{"compound": "cesium rubidium calcium arsenide CsRb4Ca2As3", "space_group": "I4/mmm", "method": "optB88-vdW", "remark": "doubtful: it includes the strain energy of another functional's geometry", "formation energy [eV per atom]": -0.65}
{"compound": "tantalum niobium oxide TaNbO5", "space_group": "Pm", "system": "N_O (site 3 of 5), N doping level: 5%", "method": "DFT-PBEsol", "total spin moment ms of the cell [μ_B]": 1}
{"compound": "B1 hafnium(IV) carbide(110) slab", "system": "4.9 Å thick layer", "method": "LDA (VWN)", "N(E) within ~0.2 eV of EF [states/eV per atom]": 0.487}
{"compound": "CaKCO3F", "space_group": "P-6m2", "system": "V_K⁰, 28 atoms/cell", "method": "vdW-DF-cx", "remark": "doubtful: the moment doesn't fit the electron count, so bands are partly filled on this k-mesh", "total spin moment ms of the cell [μ_B]": 0.556, "maximum atom-resolved spin moment [μ_B]": 0.067}
{"compound": "trisilicon tetranitride", "system": "(0001)-oriented film, with a thickness of about 7 Å", "method": "DFT-PBEsol", "electron affinity (EA) [eV]": 3.79}
{"compound": "lanthanum iron silicide LaFeSi", "space_group": "P4/nmm", "system": "V_Fe⁰, pure-element reservoirs, 24-atom supercell", "method": "LAK", "remark": "doubtful: it includes the strain energy of another functional's geometry", "formation energy E_f [eV]": 0.64}
{"compound": "zinc telluride", "system": "(10-10)-oriented film, ≈11 Å thick, Te → O substitution at the outermost Te sites", "method": "HSE06@PBE", "theoretical smallest valence-to-conduction band gap at the same k-point [eV]": 1.278}
{"compound": "intermetallic Li2PdIn", "space_group": "F-43m", "method": "PW91", "N(E) within ~0.2 eV of EF [states/eV per atom]": 0.368, "average vF [10⁵ m/s]": 8.884}
{"compound": "molybdic anhydride-II", "system": "free-standing 2D crystal, 2-layer", "method": "vdW-DF-cx", "electron affinity (EA) [eV]": 6.86, "expt.": "MoO3 (Pnma): electron affinity 6.4 eV"}
{"compound": "ordered W0.5Mo0.5Se2", "space_group": "Pmmn", "system": "free-standing 2D crystal, 2-layer", "method": "r2SCAN+D3(BJ)", "avg. NN distance rNN [Å]": 2.527, "separation of the outermost nuclei along the surface normal [Å]": 9.867, "mean interlayer d-spacing [Å]": 6.541}
{"compound": "tantalum vanadium carbide TaVC2", "space_group": "Pmm2", "method": "DFT-PBE", "volume per atom [Å^3/atom]": 10.6}
{"compound": "magnesium vanadium bromide Mg2VBr6", "space_group": "P-31m", "system": "Se_Br, Se doping level: 5.56%", "method": "DFT-PBEsol", "total spin moment ms of the cell [μ_B]": 8, "maximum atom-resolved spin moment [μ_B]": 2.564}
{"compound": "Mg5ZnO6", "space_group": "P2/m", "method": "hybrid DFT (HSE06)", "theoretical maximum gap around the Fermi energy [eV]": 5.181, "theoretical gap between the highest occupied and lowest unoccupied levels [eV]": 5.181}
{"compound": "rhenium ditelluride", "space_group": "Pa-3", "method": "MACE-MPA-0 (machine-learned potential)", "volume per atom [Å^3/atom]": 23.2}
{"compound": "ordered Cd0.25Hg0.75Te", "space_group": "Pmm2", "system": "Li_Hg (site 1 of 4), sublattice concentration 1/12", "method": "WC", "remark": "doubtful: it includes the strain energy of another functional's geometry", "substitution energy [eV]": -0.92}
{"compound": "gray arsenic", "space_group": "R-3m", "method": "PBE+D3(BJ)", "theoretical gap between the highest occupied and lowest unoccupied levels [eV]": 0.000}
{"compound": "dinickel boride(101) slab", "space_group": "I4/mcm", "system": "4.9 Å thick layer", "method": "DFT-PBE", "electron work function [eV]": 4.96}
{"compound": "PtTiSiGe(010) slab", "space_group": "Pmc2_1", "system": "13.1 Å thick layer", "method": "DFT (r2SCAN)", "electron work function [eV]": 4.83}
{"compound": "Zn3O2S", "space_group": "Imm2", "method": "DFT-PBE", "volume per atom [Å^3/atom]": 14.6}
{"compound": "monoclinic dicopper tin trisulfide(010) slab", "system": "16.9 Å thick layer", "method": "DFT-PBE", "electron affinity (EA) [eV]": 4.76}
{"compound": "ZnSnS2", "space_group": "R3m", "system": "sheet, 2 layers", "method": "PBE0@PBE", "remark": "doubtful", "IP [eV]": 6.50}
{"compound": "low cristobalite (silicon(IV) oxide)", "system": "(001) slab, 5.3 Å thick layer", "method": "DFT-PBE", "IP [eV]": 7.97, "expt.": "SiO2 (amorphous): ionisation energy 9.4 eV"}
{"compound": "Ti2Sn3S10", "space_group": "C2/m", "method": "MACE-MPA-0+D3(BJ) (machine-learned potential)", "volume per atom [Å^3/atom]": 20.6}
{"compound": "intermetallic ZnAl2", "space_group": "P-3m1", "method": "DFT-PBE", "N(E) within ~0.4 eV of EF [states/eV per atom]": 0.379}
{"compound": "intermetallic AgAl3(11-20) slab", "space_group": "P-6m2", "system": "4.3 Å thick layer", "method": "DFT-PBEsol", "electron work function [eV]": 4.42}
{"compound": "sodium bismuth disulfide(010) slab", "space_group": "Fdd2", "system": "8.7 Å thick layer", "method": "HSE06@PBE", "electron affinity (EA) [eV]": 3.70}
{"compound": "intermetallic AuAg9InBi", "space_group": "Amm2", "method": "DFT (r2SCAN)", "formation energy [eV per atom]": 0.01}
{"compound": "magnesium cadmium zinc oxide MgCdZn4O6", "space_group": "P3m1", "system": "Al_Zn (site 4 of 4), sublattice concentration 1/12", "method": "PET-MAD-S 1.6 (machine-learned potential)", "substitution energy [eV]": -3.38}
{"compound": "zinc aluminate spinel", "method": "rigid-ion Morse (force field)", "volume per atom [Å^3/atom]": 9.3, "expt.": "volume 9.44 Å³/atom (diffraction)"}
{"compound": "intermetallic NiCuAl(010) slab", "space_group": "Imm2", "system": "8.3 Å thick layer", "method": "AM05", "electron work function [eV]": 4.10}
{"compound": "palladium nickel silicide PdNiSi", "space_group": "P31m", "system": "Pd_Ni⁰, pure-element reservoirs, 27-atom supercell", "method": "DFT (r2SCAN)", "remark": "doubtful: it includes the strain energy of another functional's geometry", "formation energy E_f [eV]": -0.21}
{"compound": "ordered Ta0.5Nb0.5C", "space_group": "P-6m2", "system": "Ta_i⁰, 32 atoms/cell", "method": "DFT-PBEsol", "N(E) within ~0.4 eV of EF [states/eV per atom]": 0.386}